{"formula": "WSeTe", "case": "isolated sheet, -2.4% biaxial strain in its plane", "xc": "DFT-PBE", "calculated smallest direct gap [eV]": 1.331}
{"formula": "alpha-Bi2O3", "sg": "P2_1/c", "observed": "Bi2O3 (β, tetragonal, P-421c): band gap = 2.58 eV", "xc": "hybrid DFT (HSE06)", "calculated smallest direct gap [eV]": 3.555}
{"formula": "AlSb", "sg": "F-43m", "observed": "smallest direct gap = 2.22 eV", "xc": "GW (G0W0@PBE)", "calculated smallest direct gap [eV]": 2.164}
{"formula": "Sr2CaMoO6", "sg": "Fm-3m", "case": "at 8 GPa", "observed": "Sr2CaMoO6 (P21/c) at ambient pressure: optical gap = 2.7 eV (at room temperature, from the onset of optical absorption)", "xc": "hybrid DFT (HSE06)", "calculated smallest direct gap [eV]": 3.597}
{"formula": "Al2SeS", "sg": "P-6m2", "case": "-0.75% biaxial strain in the (0001) plane", "xc": "hybrid DFT (HSE06)", "calculated smallest direct gap [eV]": 3.072}
{"formula": "Ge2N2O", "sg": "Cmc2_1", "case": "-2.4% biaxial strain in the (100) plane", "xc": "DFT (LDA)", "calculated smallest direct gap [eV]": 2.963}
{"formula": "SrMgCl4", "sg": "P4/mmm", "xc": "DFT-PBEsol", "calculated smallest direct gap [eV]": 3.141}
{"formula": "CdZnS2", "sg": "P3m1", "case": "+1% biaxial strain in the (0001) plane", "xc": "HSE06@PBE", "calculated smallest direct gap [eV]": 2.377}
{"formula": "CuAu-ordered InGaP2", "observed": "Ga0.5In0.5P (alloy, F-43m): band gap = 1.9 eV (298 K, direct, random alloy (disordered Ga/In))", "xc": "GW (G0W0@PBEsol)", "calculated smallest direct gap [eV]": 1.378}
{"formula": "Li2ZrF6", "sg": "P-31m", "xc": "WC", "calculated smallest direct gap [eV]": 6.781}
{"formula": "BaSrTi2O6", "sg": "I4mm", "case": "-2% biaxial strain in the (100) plane", "observed": "BaSrTi2O6 (alloy, Pm-3m): smallest direct gap = 3.96 eV (film, optical transmittance)", "xc": "DFT-PBEsol", "calculated smallest direct gap [eV]": 1.728}
{"formula": "RbSbF6", "sg": "R-3", "xc": "PBE0@PBE", "calculated smallest direct gap [eV]": 8.268}
{"formula": "SbGa4As5", "sg": "I-4", "xc": "DFT-PBEsol", "remark": "doubtful: the gap is so narrow that the bands may be crossed or inverted", "calculated smallest direct gap [eV]": 0.556}
{"formula": "LiAgCl2", "sg": "R-3m", "case": "-3% uniaxial strain along [0001], other dimensions held", "xc": "DFT-PBEsol", "calculated smallest direct gap [eV]": 2.991}
{"formula": "ScAlN2", "sg": "P4/mmm", "xc": "hybrid DFT (HSE06)", "calculated smallest direct gap [eV]": 1.819}
{"formula": "InGa2P3", "sg": "Cm", "case": "+1.5% uniaxial strain along [100]", "xc": "HSE06@PBE", "calculated smallest direct gap [eV]": 1.914}
{"formula": "PbGe3S4", "sg": "Cm", "xc": "DFT-PBEsol", "calculated smallest direct gap [eV]": 1.058}
{"formula": "SnSi3CGe3", "sg": "Cm", "case": "-2.25% biaxial strain in the (001) plane, other dimensions held", "xc": "WC", "remark": "doubtful: the gap is so narrow that the bands may be crossed or inverted", "calculated smallest direct gap [eV]": 0.189}
{"formula": "moissanite-6H (SiC)", "case": "started as P63mc (form 2)", "observed": "SiC (3C, F-43m): smallest direct gap = 6.0 eV (298 K)", "xc": "PBE+D3(BJ)", "calculated smallest direct gap [eV]": 3.138}
{"formula": "wurtzite ZnO", "sg": "P63mc", "case": "+1.5% biaxial strain in the (0001) plane", "observed": "unstrained ZnO (P63mc): band gap = 3.44 eV (0 K)", "xc": "MS2", "calculated smallest direct gap [eV]": 0.765}
{"formula": "AlInGa2O6", "sg": "P-3m1", "xc": "PBE0", "calculated smallest direct gap [eV]": 4.677}
{"formula": "θ-Al2O3", "observed": "Al2O3 (α, R-3c): band gap = 8.8 eV (300 K)", "xc": "GW (G0W0@PBE)", "calculated smallest direct gap [eV]": 7.579}
{"formula": "alpha-PbO2-type GeO2", "sg": "Pbcn", "observed": "GeO2 (rutile, P42/mnm): band gap = 4.68 eV", "xc": "r2SCANh", "calculated smallest direct gap [eV]": 3.561}
{"formula": "Mo3S5Te", "case": "isolated sheet, +2% biaxial strain in its plane", "xc": "HSE06@PBE", "calculated smallest direct gap [eV]": 1.908}